DFT results

formula & symmetry & case & theory & remark & result & measured \\
\hline
MnBi$_{2}$Se$_{2}$Te$_{2}$ & R3m & -1% biaxial strain in the (0001) plane & DFT (LDA) & - & computed band gap 0.5 eV & - \\
AlBP$_{2}$ & P-6m2 & - & PBE+D3(BJ) & without LO-TO splitting & highest zone-center phonon 725 cm⁻¹ & - \\
SbGaS$_{2}$Te & Imm2 & - & DFT-PBE & - & lattice constant a 7.356 Å; lattice constant b 8.905 Å; lattice constant c 9.866 Å; density 3.939 g/cm³; mean distance to the nearest neighbour 2.464 Å & - \\
rock-salt TaC & Fm-3m & - & DFT (LDA) & - & density of states within about 0.2 eV of the Fermi level 0.310 states/eV per atom; mean Fermi velocity 9.635 10⁵ m/s & - \\
hexagonal VB$_{2}$ & - & - & DFT-PBEsol & - & density 5.242 g/cm³; mean distance to the nearest neighbour 1.907 Å; lattice constant a 2.981 Å; lattice constant c 2.987 Å; mean distance from the V site to its 12 nearest neighbours 2.279 Å & density 5.1 g/cm³ (hexagonal, X-ray), a = 2.998, c = 3.056 Å (C32, V-rich) \\
CrCdSTe & P3m1 & on the lattice of CrMnSTe & DFT-PBEsol & - & magnetic moment 0.6 μB per atom & - \\
Ba3PbTi2O9 & P4mm & at 15 GPa & DFT-r2SCAN & - & electron effective mass 0.33 electron masses & - \\
L12 Fe3Ga & Pm-3m & -0.75% biaxial strain in the (001) plane & MACE-MPA-0 (machine-learned potential) & - & volume 12 Å³ per atom & unstrained Fe3Ga (Pm-3m): volume 12.45 Å³/atom (diffraction) \\
ZrHfO4 & I-4m2 & - & DFT-PBEsol & - & density 6.602 g/cm³; mean distance to the nearest neighbour 2.057 Å; lattice constant a 3.986 Å; lattice constant c 10.56 Å; mean distance from the Hf site to its 6 nearest neighbours 2.072 Å & - \\
InGaTe2 & P-3m1 & - & DFT (LDA) & - & formation energy -0.3 eV per atom & - \\
Rh & Fd-3m & - & DFT-PBE & - & density of states within about 0.2 eV of the Fermi level 2.024 states/eV per atom; spin polarisation near the Fermi level -1.08 %; shear modulus (Hill average) 77.65 GPa; Young's modulus (Hill average) 206.1 GPa; elastic constant C11 279.7 GPa; elastic constant C12 157.6 GPa & Rh (Fm-3m): shear modulus 154.2 GPa (single crystal, Voigt average of elastic constants measured at room temperature); Rh (fcc, Fm-3m): Young's modulus 386 GPa \\
ZnFe2HfO6 & R3 & +2.25% shear strain between [0001] and [11-20] & PET-OMat-S (machine-learned potential) & - & energy relative to the unstrained cell 1.015 meV/atom; shear stress 1.276 GPa & - \\